DFT results

At the DFT-PBE level, Mn2OS (P2_1/m, No. 11) shows a theoretical direct band gap of 0.264 eV.

At the DFT-PBE level, pyrite-type palladium diselenide shows a density of states N(E) averaged over approximately E_F ± 0.4 eV of 0.577 states/eV per atom.

At the PBE+U level, calcium manganese zinc fluoride (CaMnZnF6) (P-31c, No. 163) shows an E_form of -3.27 eV per atom.

At the DFT-PBE level, GeSi2O6 (C2, No. 5) (uniaxial strain ∥ [001]: +2.4%, transverse dimensions constant) (remark: doubtful) shows a hole effective mass (harmonic mean over directions) of 3.588 m_e.

According to HSE06@PBE, a two-dimensional crystal of indium monotelluride (same cell size and shape as InSe) has an EA of 3.38 eV.

As measured, unstrained VSi2 (P6222) has a band gap of 0 eV (a metal, no gap). According to DFT (LDA), C40 vanadium disilicide (ε_biax = -4.5% in the (10-10) plane, all other strains zero) has a theoretical energy band gap of 0.00 eV.

According to mBJ, ZnSiO3 (Imm2) has a theoretical energy band gap of 4.14 eV.

At the GLLB-SC level, ordered CdSe0.25Te0.75 (I-42m, No. 121) shows a theoretical energy band gap of 1.28 eV.

At the WC level, ordered Hf0.5Zr0.5O2 (P-4m2, No. 115) ((001)-plane biaxial strain: -1%) shows a ΔE vs. the undeformed cell of 4.274 meV per atom and an average in-plane stress (σ_xx + σ_yy)/2 (tensile > 0) of -6.103 GPa.

At the PET-OMAD-S (machine-learned potential) level, a two-dimensional crystal of MoWS3Se (in-plane uniaxial ε = +0.8%, ⊥ shortest lattice translation) shows a ΔE vs. the undeformed cell of 0.685 meV per atom and a uniaxial stress as force per unit width (positive for tension) of 0.940 N/m.

At the PBEsol0 level, Li2CuTeS3I (Cm) (+2% biaxial strain in the (010) plane) shows a theoretical direct band gap of 2.818 eV.

According to DFT-PBEsol, barium cadmium iron hydride (BaCdFeH6) (F-43m, No. 216) has a volume of 10.6 Å³ per atom.

According to DFT (LDA), Nb2CTi (R-3m, No. 166) has a density of states N(E) averaged over approximately E_F ± 0.2 eV of 1.033 states/eV per atom and an average Fermi velocity of 2.938 10⁵ m/s.

According to DFT-r2SCAN, ZrAl intermetallic (P4/mmm, No. 123) (uniaxial [001] strain of +0.8%) has a volume of 19.3 Å³ per atom.

According to DFT-PBEsol, MgCdHfGeO6 (R3) has a volume of 11.0 Å³ per atom.

When ZnSe (F-43m) is measured, the band gap is 2.7 eV (p-type). At the DFT-PBE level, zinc-blende ZnSe (F-43m, No. 216) (uniaxial [111] strain of -1%) shows a theoretical energy band gap of 1.18 eV.

At the PET-MAD-S 1.6 (machine-learned potential) level, Al2AsSb (P3m1) shows a c44 of 26.77 GPa.

Experimentally, TiO2 (anatase, I41/amd) at ambient pressure has a smallest direct gap of 3.5 eV. At the LAK level, titania (P4_2/nmc, No. 137) (16 GPa) shows a theoretical direct band gap of 3.072 eV.

According to DFT-PBE, iron tantalum phosphide (FeTaP2) (Pnma, No. 62) has a lattice parameter a of 5.347 Å, a b of 3.384 Å and a lattice constant c of 12.11 Å.

According to MACE-MPA-0 (machine-learned potential), europium zinc telluride (EuZnTe2) (R-3m, No. 166) has a volume of 29.8 Å³ per atom.

In the lab, SiO2 (P3121) shows a volume of 12.58 Å³/atom (diffraction). At the DFT-PBEsol level, silicon dioxide (Pccn, No. 56) shows a volume of 13.8 Å³ per atom.

According to DFT-PBE, Sc6Cr8Rh7Ga8 intermetallic (Fm-3m, No. 225) has a lattice parameter a of 12.26 Å.

At the PET-MAD-S 1.6 (machine-learned potential) level, NbTaCN (P-6m2, No. 187) ((0001)-plane biaxial strain: -1%) shows a ΔE vs. the undeformed cell of 3.897 meV per atom and an average in-plane stress (σ_xx + σ_yy)/2 (tensile > 0) of -5.674 GPa.

According to MACE-MPA-0 (machine-learned potential), zirconium titanium nickel silicide (Zr2TiNiSi4) (Pm, No. 6) (remark: without LO-TO splitting) has a top zone-centre optical mode of 362 cm-1.

According to revTPSS, L12 Fe3Ni (Pm-3m) (-3.6% biaxial strain in the (111) plane) (remark: doubtful) has an average Fermi velocity of 2.752 10⁵ m/s.

When ThMn2Si2 (I4/mmm) is measured, the ordered moment is 1.75 μB (tetragonal, for Mn). At the AM05 level, thorium manganese silicide (ThMn2Si2) (I4/mmm, No. 139) (remark: not the ground state) shows a density of states N(E) averaged over approximately E_F ± 0.2 eV of 0.684 states/eV per atom, a spin polarization P close to the Fermi level of -18.31 % and a largest local magnetic moment (spin contribution) of 1.757 Bohr magnetons.

At the DFT-PBEsol level, MnFePt6 (Fm-3m) (remark: not the ground state) shows a volume of 14.4 Å³ per atom.

When Sn3N4 (γ, spinel, Fd-3m) is measured, the shear modulus is 64 GPa (nanoindentation). According to MACE-MPA-0 (machine-learned potential), tin(IV) nitride (P31c, No. 159) has a Hill shear modulus of 40.39 GPa, an aggregate Young's modulus Y (VRH) of 108.2 GPa, a c11 of 166.2 GPa, a c12 of 85.54 GPa, a c13 of 81.78 GPa and a c33 of 181.0 GPa.

At the DFT-PBE level, ScB5N6 (P3m1, No. 156) shows a density of 3.576 g/cm³, an average nearest-neighbor distance of 1.611 Å, a lattice parameter a of 2.668 Å, a lattice constant c of 13.79 Å and an average of the 4 shortest interatomic distances from the Sc site of 1.988 Å.

According to WC, iron gallium oxide (Fe2GaO4) (Imma, No. 74) ((100)-plane biaxial strain: +1%) (remark: doubtful) has a density of states N(E) averaged over approximately E_F ± 0.4 eV of 0.503 states/eV per atom and a spin polarization P close to the Fermi level of 1.95 %.

According to DFT-PBEsol, Hf2SnSiO8 (Imm2, No. 44) has a volume of 11.2 Å³ per atom.

According to DFT-PBEsol, magnesium lanthanum yttrium oxide (MgLaYO4) (I4mm, No. 107) has a density of 5.965 g/cm³, an average nearest-neighbor distance of 2.063 Å, a lattice parameter a of 3.818 Å, a lattice constant c of 12.07 Å and an average first-shell bond length around the Y site of 2.208 Å.